DFT results

compound & space group & system & functional & remark & result & experiment \\
\hline
MgCdZn2S4 & P3m1 & superlattice with a 1 + 1 repeat & PBEsol & - & V/N 21.3 Å^3/atom & - \\
cubic CsGeBr3 & Pm-3m & - & PET-MAD-S 1.6 (machine-learned potential) & - & formation energy -1.35 eV/atom & - \\
KSnP & P63mc & - & LAK & doubtful & effective mass of electrons 0.17 mₑ & - \\
rutile (TiO2) & - & - & PBEsol & - & mass per unit volume 4.270 g/cc; avg. NN distance rNN 1.944 Å; unit-cell edge length a 4.594 Å; unit cell dimension c 2.943 Å; Ti–neighbour distance averaged over the 6 closest atoms 1.955 Å & density 4260 kg/m³ (rutile, 298 K), a = 4.594, c = 2.959 Å (rutile) \\